Calculated properties

## ordered AlSe0.5S0.5 (R3m, No. 160), isolated sheet, 1L
PBE0@PBE results
theoretical Eg^dir: 4.162 eV

## Cs2HfS3 (P21/m), (010) surface, 3.9 Å film
HSE06@PBE results
theoretical Eg^dir: 3.680 eV

## AgKO2(010) surface (P2_1/c, No. 14), thickness t = 3.7 Å
HSE06@PBE results
theoretical Eg^dir: 3.312 eV

## Al3Sb2P(100) surface (Cmc2_1, No. 36), thickness t = 12.5 Å
DFT (PBEsol) results
theoretical Eg^dir: 1.267 eV

## InSbTe3 (R3m, No. 160), isolated sheet, 2-layer
optB88-vdW results
remark: doubtful: the gap is so narrow that the bands may be crossed or inverted
theoretical Eg^dir: 0.649 eV

## GaSb-I(110) surface, thickness t = 17.1 Å
HSE06@PBE results
theoretical Eg^dir: 1.292 eV
experiment: bulk GaSb (zincblende, F-43m): band gap = 0.81 eV (4 K)

## PdNa2C2 (P-3m1, No. 164)
DFT (PBEsol) results
theoretical Eg^dir: 0.785 eV
experiment: smallest direct gap = 2.09 eV (powder, diffuse reflectance)

## WSSe (Cm, No. 8)
DFT-LDA results
theoretical Eg^dir: 1.670 eV
experiment: WSSe (alloy, P63/mmc): optical gap = 1.77 eV (1 layer, micro-photoluminescence peak)

## In3P2As (P3m1, No. 156)
HSE06@PBE results
theoretical Eg^dir: 0.824 eV

## AlGa5N6 (P31m), (10-10) surface, 9.6 Å film
HSE06@PBE results
theoretical Eg^dir: 3.151 eV

## NaTaN2 (R-3m), (11-20) surface, 7.8 Å film
DFT (PBEsol) results
theoretical Eg^dir: 0.843 eV

## La2SO6(001) surface (C2/c, No. 15), thickness t = 4.0 Å
DFT (PBE) results
remark: doubtful
theoretical Eg^dir: 4.109 eV
experiment: bulk La2SO6 (monoclinic, C2/c): band gap = 5.3 eV

## rutile MgF2 (P42/mnm), (001) surface, 7.7 Å film
WC results
theoretical Eg^dir: 6.064 eV
experiment: bulk MgF2 (P42/mnm): band gap = 12.0 eV

## ordered Ga0.5Al0.5BN2 (Cm, No. 8)
DFT (PBE) results
theoretical Eg^dir: 4.008 eV

## SnGe4SeTe4 (R3m), (11-20) surface, 8.4 Å film
DFT-LDA results
theoretical Eg^dir: 0.903 eV

## Ga2InP3(010) surface (Imm2, No. 44), thickness t = 17.7 Å
optB88-vdW results
theoretical Eg^dir: 1.504 eV

## AlGaInP3(010) surface (Cm, No. 8), thickness t = 3.9 Å
HSE06@PBE results
theoretical Eg^dir: 2.845 eV

## Ge2SiP3 (Cm)
RPBE+D3 results
theoretical Eg^dir: 0.437 eV

## InAgTe2(110) surface (I-42d, No. 122), thickness t = 9.0 Å
HSE06@PBE results
theoretical Eg^dir: 1.804 eV
experiment: bulk InAgTe2 (I-42d): smallest direct gap = 1.12 eV (300 K, absorption)

## ordered Sb2S1.5Se1.5 (P2/m, No. 10), isolated sheet, 2-layer
PBE+D3(BJ) results
theoretical Eg^dir: 0.402 eV
experiment: Sb2S1.5Se1.5 (alloy, Pnma): band gap = 1.33 eV (nanostructure, optical absorption)

## ordered PbS0.5Se0.5(11-20) surface (P3m1, No. 156), thickness t = 10.1 Å
SCAN results
theoretical Eg^dir: 1.665 eV
experiment: bulk PbS0.5Se0.5 (alloy, Fm-3m): band gap = 0.33 eV (300 K)

## HgTe, (110)-oriented film, thickness ≈ 7 Å, S substituted for the outermost Te
HSE06@PBE results
theoretical Eg^dir: 0.744 eV

## monoclinic HfO2
revPBE results
theoretical Eg^dir: 4.205 eV
experiment: smallest direct gap = 5.61 eV (monoclinic, powder, 300 K, diffuse reflectance)

## ordered InSe0.5S0.5 (P3m1, No. 156), isolated sheet, 2-layer
PBE+D3(BJ) results
theoretical Eg^dir: 1.282 eV